compound & space group & case & method & remark & V/N [Å³ per atom] & observed \\
\hline
trigonal BaLuP2O8 & #164 & -2% biaxial strain in the (0001) plane & DFT (r2SCAN) & - & 15.3 & - \\
LaMn7O12 & Im-3 & at 6 GPa & DFT-PBEsol & - & 9.7 & - \\
orthorhombic CaPdAgSn2 & #22 & I-4m2 order & DFT-PBEsol & - & 23.1 & - \\
2H-tungsten(IV) telluride & - & +1.5% uniaxial strain along [11-20] & r2SCAN+rVV10 & - & 26.1 & - \\
monoclinic In2GaSb3 & #12 & C2/m order & DFT (r2SCAN) & - & 26.7 & - \\
orthorhombic W2MoCo3 & #25 & at 6 GPa & hybrid DFT (HSE06) & - & 12.6 & - \\
NaLi2AgI4 & Aem2 & - & r2SCAN+D3(BJ)-ATM & - & 35.2 & - \\
velikite (Cu2HgSnS4) & - & - & r2SCAN-L & - & 21.6 & - \\
monoclinic IrCu3 & #12 & - & DFT-PBEsol & - & 12.3 & - \\
orthorhombic ditantalum pentoxide & #51 & - & DFT-PBEsol & - & 12.4 & Ta2O5 (Pmmm): volume 12.73 Å³/atom (diffraction) \\
monoclinic Ba2LaTaO6 & #12 & -1% uniaxial strain along [100] & DFT (r2SCAN) & - & 16.1 & - \\
Be2Si2P3As & Fmm2 & P1 order with 67% unlike pairs & PET-OMat-S+D3(BJ) (machine-learned potential) & - & 16.8 & - \\
trigonal Ta3CrAl2C2 & #156 & +3% biaxial strain in the (0001) plane & DFT (r2SCAN) & - & 14.0 & - \\
SrPbSe2 & P4/mmm & - & DFT-PBEsol & - & 29.2 & - \\
triclinic C32H34N2O2S2 & #2 & at 1.5 GPa & PET-OMat-S+D3(BJ) (machine-learned potential) & - & 8.3 & C32H34N2O2S2 (P-1) at ambient pressure: volume 9.44 Å³/atom (173 K, diffraction) \\
monoclinic C6H4N2O & #14 & - & r2SCAN+D3(BJ) & - & 10.1 & volume 10.66 Å³/atom (295 K, diffraction) \\
PtCu3Al3 & R3m & - & DFT (LDA) & - & 13.2 & - \\
MnGe2 & P4/mmm & spins ferromagnetic & DFT (r2SCAN) & doubtful & 16.4 & - \\
triclinic C4H5NO4Se & #2 & +1.6% uniaxial strain along [010] & rVV10 & - & 10.5 & - \\
rhombohedral Ti3V3MoMn & #148 & - & MACE-MPA-0 (machine-learned potential) & - & 14.5 & - \\
Rb2Ag2ZrSe4 & C222 & - & PET-OMAD-S (machine-learned potential) & - & 28.9 & - \\
rhombohedral RbAgC2N2 & #166 & - & DFT-PBEsol & - & 27.1 & - \\
trigonal Co7Au2 & #162 & - & SevenNet-l3i5 (machine-learned potential) & - & 13.0 & - \\
tetragonal Pb2CdSnTe4 & #123 & P4mm order with 57% unlike pairs & PET-MAD-S 1.6 (machine-learned potential) & - & 32.8 & - \\